1. Mn₂Al₁₃ (P1̄, triclinic): r2SCAN meta-GGA V/N 16 Å³ per atom
2. BaLaCuTe₃ (Cmcm, orthorhombic): r2SCAN meta-GGA V/N 34 Å³ per atom [observed: BaLaCuTe3 (Pnma): volume = 32.60 Å³/atom (diffraction)]
3. Heusler Cu₂ZrAl: r2SCAN meta-GGA V/N 15 Å³ per atom
4. Mn₃Ga₂Si₃O₁₂ (Ia3̄d, cubic): r²SCAN+U V/N 10 Å³ per atom
5. HoFe₆Ge₆ (Cmcm, orthorhombic): r2SCAN meta-GGA V/N 14 Å³ per atom
6. Sc5SiTe5 (C2/m): r2SCAN meta-GGA V/N 27 Å³ per atom
7. Zr₁₀Ga₃Bi₃ (P6̄2m, hexagonal): r2SCAN meta-GGA V/N 22 Å³ per atom
8. Ag₂HgSnTe₃S (Cm, monoclinic): r2SCAN meta-GGA V/N 31 Å³ per atom
9. Zr₃MoN₆ (Cmc2₁, orthorhombic): r2SCAN meta-GGA V/N 12 Å³ per atom
10. Cu₃PSe₂S₂ (Cmm2, orthorhombic), ISPIN = 1: r2SCAN meta-GGA V/N 23 Å³ per atom
11. Zr4C3N (R-3m): OFR2 V/N 13 Å³ per atom
12. Pr3TaO4Cl6 (P63/m): r²SCAN+rVV10 V/N 20 Å³ per atom